First-principles data

| Formula | Space group | System | Functional | Remark | Result | measured |
|---|---|---|---|---|---|---|
| GaAuBrI3 | P1, triclinic | - | LDA | - | electron effective mass 0.39 electron masses | - |
| Zr2Hf2S5O | Cm, monoclinic | - | MS-PBEl | doubtful: it includes the strain energy of another functional's geometry | energy of mixing from HfZrS3 and HfZrO3 in the C2/m structure 29.23 meV/atom | - |
| Sc4AsSe4 | I4/m, tetragonal | (110) face, 12.0 Å thick layer | HSE06 | - | calculated band gap 0.00 eV | - |
| Ru3FeP4 | C2, monoclinic | - | r²SCAN | doubtful: the cell and its end members may not have kept one structure | energy of mixing from RuP and FeP in the Immm structure 22.55 meV/atom | - |
| AlScGaIn3P6 | C2, monoclinic | - | HSE06 | - | calculated band gap 2.27 eV | - |
| Sc2La2Sb2P | I4/mmm, tetragonal | - | r²SCAN | - | lattice constant a 4.846 Å; lattice constant c 16.64 Å; density 5.458 g/cm³; mean distance to the nearest neighbour 2.773 Å; shortest distance between two atoms 2.423 Å | - |
| ZnMgSr2 | P4/mmm, tetragonal | lithium substituting for zinc (Li_Zn), x_Li = 10% | r²SCAN | - | density of states within about 0.4 eV of the Fermi level 0.778 states/eV per atom | - |
| VW3S6Se2 | Imm2, orthorhombic | neutral selenium-on-tungsten antisite defect (Se_W) (next to 6 S), 24-atom host supercell | rVV10 | - | density of states within about 0.4 eV of the Fermi level 0.306 states/eV per atom | - |
| Pb2SeTe | Pmm2, orthorhombic | - | HSE06 | - | calculated band gap 0.89 eV | PbSe0.5Te0.5 (alloy, Fm-3m): band gap = 0.3 eV (300 K, optical gap) |
| Y3Sc2InN6 | P4mm | neutral Y vacancy (site 2 of 3), 48-atom cell, from the pure elements | PBEsol | doubtful | formation energy 8.70 eV | - |
| ZrTaCo4 | F-43m | neutral Ta-on-Zr antisite, 24-atom cell | r²SCAN | - | density of states within about 0.4 eV of the Fermi level 0.998 states/eV per atom; spin polarisation near the Fermi level -0.80 %; net spin moment of the cell 21.36 μB; largest spin moment on one atom 1.549 μB | - |
| Sr4NaB3N6 | Im-3m, cubic | neutral boron interstitial (B_i), 28-atom host supercell | r2SCAN+D3(BJ)-ATM | - | net spin moment of the cell 1 μB; largest spin moment on one atom 0.082 μB | - |
| MgCdHg8S8Se2 | C2 | - | r²SCAN | - | mean distance from Mg to its 4 nearest neighbours 2.458 Å; mean distance from Cd to its 4 nearest neighbours 2.556 Å | - |
| SnAu2Sr3 | P4/mmm, tetragonal | (101) face, 14.4 Å thick layer | r2SCAN+SOC | - | work function 3.13 eV | - |
| Ba2SrMnS4O2 | I4/mmm | - | OFR2 | - | calculated band gap 0.00 eV | - |
| HgGe2S2 | R-3m, rhombohedral | (11-20) face, 3.6 Å thick layer | HSE06 | - | electron affinity 4.48 eV | - |
| MoTa2 | I4/mmm, tetragonal | neutral interstitial hydrogen atom (H_i), 27-atom host supercell, Ta-rich regime | r2SCAN+SOC | - | formation energy -0.39 eV | - |
| La2ZnTiO6 | P21/c | (010) surface, 5.6 Å film | HSE06 | - | calculated band gap 4.48 eV | bulk La2ZnTiO6 (P21/c): band gap = 3.9 eV (powder, diffuse reflectance) |
| CuCaSrSb | I-4m2, tetragonal | - | SevenNet-l3i5+D3(BJ) (machine-learned potential) | - | volume 26.8 Å³ per atom | - |
| ZrCuSiAs-type ZnLaAsO | - | antimony substituting for arsenic (Sb_As), x_Sb = 25% | HSE06 | - | calculated widest gap near the Fermi level 1.151 eV; calculated gap between filled and empty levels 1.151 eV | undoped ZnLaAsO (tetragonal ZrCuSiAs-type, P4/nmm): band gap = 1.5 eV (quoted from earlier work) |
| SnTi2 | P6_3/mmc, hexagonal | - | MVS | doubtful: the cells may be in different spin or electronic states, so their differences needn't come from the stated change | density of states within about 0.4 eV of the Fermi level 0.667 states/eV per atom | - |
| PtSbTe | P2_13, cubic | (001) face, 9.8 Å thick layer | r2SCAN+SOC | - | density of states within about 0.2 eV of the Fermi level 0.389 states/eV per atom | - |
| SnPb4SSe4 | C2/m, monoclinic | (010) face, 8.5 Å thick layer | HISS | - | calculated band gap 1.58 eV | - |
| TaHfS2Se2 | Cm, monoclinic | - | HSE06+D3(BJ) | doubtful: it includes the strain energy of another functional's geometry | formation energy -1.35 eV per atom | - |